Computed values

[PBE] V3Ni5B2 (P4/mbm): ΔHf = -0.2 eV per atom
[PBE] Mg2Ni3P (R-3m): unit-cell parameter a = 4.989 Å, unit-cell parameter c = 10.85 Å, density = 5.445 g cm⁻³, ⟨dNN⟩ = 2.432 Å; vs experiment: a = 4.971, c = 10.961 Å (X-ray diffraction)
[LDA] MoSTe (P63mc): ΔHf = -0.6 eV per atom
[MACE-MPA-0+D3(BJ) (machine-learned potential)] Hf2SnSiO8 (I-4m2), +4.5% biaxial strain in the (100) plane: cell volume per atom = 13 Å³ per atom